{"compound": "K2NiF4-type Ba2O4Sn", "system": "substitutional copper impurity at the tin site (Cu_Sn), 1 in 5", "method": "r²SCAN", "total spin magnetic moment of the cell [μB]": 1, "max. atomic spin moment ms [μB]": 0.481}
{"compound": "MgPt2Ga", "space_group": "P63/mmc", "method": "GGA-PBEsol", "bulk elastic modulus [GPa]": 147}
{"compound": "intermetallic PtNi8", "space_group": "No. 139", "system": "(110) facet, 10.6 Å film", "method": "HSE06", "remark": "doubtful: the cells may be in different spin or electronic states, so their differences needn't come from the stated change", "density of states N(E) averaged over approximately EF ± 0.2 eV [states/eV per atom]": 0.270, "spin polarisation in the vicinity of the Fermi level [%]": -15.50, "max. atomic spin moment ms [μB]": 1.069}
{"compound": "InSb4Te7", "space_group": "No. 164", "system": "neutral tellurium vacancy (V_Te) (site 4 of 4), 36-atom cell", "method": "r2SCAN+D3(BJ)", "average outward movement of the atoms coordinating the defect site [angstrom]": -0.178, "largest displacement of a host atom [angstrom]": 0.348}
{"compound": "CrPS3Te", "space_group": "No. 12", "system": "2D form, 1 layer", "method": "HISS", "mh* (harmonic average over directions) [m_0]": 0.490, "max. atomic spin moment ms [μB]": 3.040}
{"compound": "NbPd2", "space_group": "I4/mmm", "system": "(110) surface, 9.4 Å film", "method": "HSE06", "remark": "doubtful: it includes the strain energy of another functional's geometry", "surface formation energy [J/m²]": 1.92}
{"compound": "scandium selenide (Sc2Se3)", "space_group": "No. 11", "system": "(010) facet, 7.6 Å film", "method": "LDA", "calculated direct band gap [eV]": 1.504, "experimental value": "bulk Sc2Se3 (Fddd): band gap 2.13 eV"}
{"compound": "intermetallic Sr5CaZn6", "space_group": "No. 12", "system": "substitutional lanthanum impurity at the strontium site (La_Sr) (site 3 of 3), 1 in 15", "method": "WC", "density of states N(E) averaged over approximately EF ± 0.4 eV [states/eV per atom]": 0.643}
{"compound": "As3In7P4", "space_group": "No. 1", "system": "substitutional germanium impurity at the phosphorus site (Ge_P) (site 4 of 4), 1 in 8", "method": "GGA-PBEsol", "calculated E_gap (HOMO-LUMO) [eV]": 0.000}
{"compound": "hafnium titanium selenide (Hf3Ti2Se10)", "space_group": "No. 12", "method": "HSE06+D3", "volume per atom [A^3/atom]": 24.3}
{"compound": "zirconium sulfide (ZrS2)", "space_group": "No. 166", "system": "2D form, 3 layers", "method": "r2SCAN+D3(BJ)", "ionization potential (IP) [eV]": 6.76, "experimental value": "ZrS2 (P-3m1): ionisation energy 6.9 eV (single crystal, (001) face, photoemission threshold)"}
{"compound": "magnesium copper germanide (Mg2Cu3Ge)", "space_group": "No. 194", "system": "substitutional lithium impurity at the magnesium site (Li_Mg), 1 in 12", "method": "r²SCAN", "density of states N(E) averaged over approximately EF ± 0.4 eV [states/eV per atom]": 0.204}
{"compound": "ZrSnSe4", "space_group": "P21/m", "system": "sheet, 2 layers", "method": "HSE12s", "ionization potential (IP) [eV]": 6.52}
{"compound": "AlCa2GaO2Y4", "space_group": "No. 139", "method": "r²SCAN", "polycrystalline transverse sound velocity [km/s]": 3.607, "Debye temperature (elastic) [K]": 429.9}
{"compound": "CrAlSe3", "space_group": "Cmc21", "method": "HSE12s", "calculated bandgap [eV]": 1.21}
{"compound": "lanthanum cobalt gallium sulfide (La3CoGaS7)", "space_group": "No. 173", "system": "neutral sulfur vacancy (V_S) (site 3 of 3), 24-atom cell, from the pure elements", "method": "MACE-MPA-0+D3(BJ) (machine-learned potential)", "E_form [eV]": 2.80}
{"compound": "C49 Si2Ti", "space_group": "No. 63", "system": "(110) facet, 17.0 Å film", "method": "HSE12s", "density of states N(E) averaged over approximately EF ± 0.2 eV [states/eV per atom]": 0.227}
{"compound": "magnesium tungsten molybdenum oxide (Mg2WMoO6)", "space_group": "No. 146", "method": "PBEsol+DMFT", "largest persistent d-electron local moment in the paramagnet [μB]": 2.286, "maximum short-time (τ = 0) d-shell moment [μB]": 2.615}
{"compound": "Sr2Cu4AlGe3", "space_group": "C222", "system": "Ni substituting for Cu (site 3 of 3), 1 in 12", "method": "HSE12", "density of states N(E) averaged over approximately EF ± 0.4 eV [states/eV per atom]": 0.328}
{"compound": "intermetallic Nb5Mo3", "space_group": "No. 123", "system": "(110) facet, 9.1 Å film", "method": "r²SCAN", "work function [eV]": 4.49}
{"compound": "Be2SSe", "space_group": "P-4m2", "system": "As substituting for S, 1 in 16", "method": "LDA", "remark": "doubtful: the moment doesn't fit the electron count, so bands are partly filled on this k-mesh", "total spin magnetic moment of the cell [μB]": 0.752, "max. atomic spin moment ms [μB]": 0.185}
{"compound": "gold copper gallium oxide (AuCuGa2O4)", "space_group": "No. 187", "method": "r2SCAN+D4", "conduction-band effective mass [m_0]": 0.46}
{"compound": "SSeTeZn3", "space_group": "No. 44", "method": "GGA-PBEsol", "bulk elastic modulus [GPa]": 63}
{"compound": "intermetallic Ti2TaRu6Al3", "space_group": "No. 164", "system": "neutral ruthenium vacancy (V_Ru) (next to 4 Al and 4 Ti), 36-atom cell, from the pure elements", "method": "GGA-PBEsol", "E_form [eV]": 2.50}